Calculated properties

Within PBE0, a (110) slab of sinoite (Si₂N₂O) (4.7 Å thin film) is found to have an E_vac − E_CBM of 2.50 eV.

Within PET-OMat-S (machine-learned potential), neutral Te_S in Hg2 S1 Te2 Zn1 in Imm2, #44 (pure-element reservoirs, 30-atom supercell) is found to have a defect formation enthalpy ΔH_f of 0.06 eV.

Within r2SCAN meta-GGA, the (010) surface of W2MoGeSi5 in Cm (4.6 Å film) (remark: doubtful: it includes the strain energy of another functional's geometry) is found to have a surface formation energy of 2.15 J/m².

Cd2 Hg1 Se1 Te2 in P3m1, #156 was studied in PET-MAD-S 1.6 (machine-learned potential), where its polycrystalline shear modulus in the Voigt-Reuss-Hill approximation equals 11.89 GPa, its polycrystalline Young's modulus (Hill) equals 32.50 GPa, its elastic stiffness constant C11 equals 60.72 GPa, its elastic stiffness constant C12 equals 31.78 GPa, its elastic stiffness constant C13 equals 28.87 GPa and its elastic stiffness constant C33 equals 66.83 GPa.

A (100) slab of Ge3 Mg2 O8 in C2/m, #12 (14.6 Å thin film) was studied in rigid-ion Morse (force field), where its surface formation energy equals 0.94 J/m².

Within r2SCAN meta-GGA, a (11-20) slab of Ge2 Si1 Sn1 in P3m1, #156 (film thickness: 4.1 Å, termination: H) is found to have a theoretical band gap of 2.86 eV.

Li2 O4 Te1 in Cmcm, #63 was studied in SevenNet-0 (machine-learned potential), where its atomic volume equals 12.3 Å³/atom. In the lab, Li2 O4 Te1 (P4122) shows a volume of 10.82 Å³/atom (diffraction).

A 2D form of Ge1 O2 Pb1 in Pc, #7 (2 monolayers) was studied in DFT-LDA, where its E_vac − E_CBM equals 2.88 eV.